Calculations on Cs2TlGaSe6 (space group Cm) with PBEsol (remark: doubtful: differences from other cells or methods may come from unequal k-meshes, smearings or other settings; without LO-TO splitting) yield a top optical phonon of 190 cm⁻¹.
Calculations on AgAlSeTe (space group I212121) with r2SCAN yield a lattice constant a of 6.112 Å, a lattice constant b of 6.310 Å, a lattice constant c of 11.45 Å, a density of 5.136 g/cm³ and a mean distance to the nearest neighbour of 2.539 Å.
With vdW-DF3-opt2, we obtain for Al5C3N (space group P63mc) (under uniaxial strain of +0.5% in the [11-20] direction) a calculated band gap of 0.77 eV. When unstrained Al5C3N (alloy, P63/mmc) is measured, the band gap is 2.2 eV.
With LDA, we obtain for 1T-MoTe2 (space group P-3m1) (remark: doubtful: it includes the strain energy of another functional's geometry) an energy of formation of -0.09 eV per atom. As measured, MoTe2 (P21/m) has a formation enthalpy of -84 kJ/mol (powder, 298.15 K, quoted from O'Hare and Hope).
With HSE06, we obtain for ZrTiV2Si2 (space group P4mm) a lowest optical phonon at the zone centre (negative if imaginary) of 160.8 cm⁻¹.
Calculations on Ag2SiTe3 (space group C2/c) with AM05 (remark: doubtful: it includes the strain energy of another functional's geometry) yield an energy of formation of 0.08 eV per atom.
Calculations on AlSbAs2 (space group Cm) with r2SCAN yield a calculated band gap of 0.00 eV.
With PBEsol, we obtain for ZrSi2C3 (space group Imm2) a highest zone-centre vibration of the computed cell of 789.4 cm⁻¹.
With r2SCAN, we obtain for weberite-type La3TaO7 a lowest optical phonon at the zone centre (negative if imaginary) of -31.68 cm⁻¹, a mean electronic relative permittivity of 4.477 and a long-wavelength refractive index (mean over directions) of 2.116.
With HSE06, we obtain for YC2 (space group Fmmm) a density of states within about 0.4 eV of the Fermi level of 0.226 states/eV per atom.
Calculations on SrSnS2 (space group Pm) with PET-OMat-S (machine-learned potential) yield a lowest optical phonon at the zone centre (negative if imaginary) of 65.57 cm⁻¹.
With r2SCAN, we obtain for Cu4TiTe4 (space group I-42m) (under uniaxial strain of +0.75% in the [110] direction) a volume of 23.9 Å³ per atom.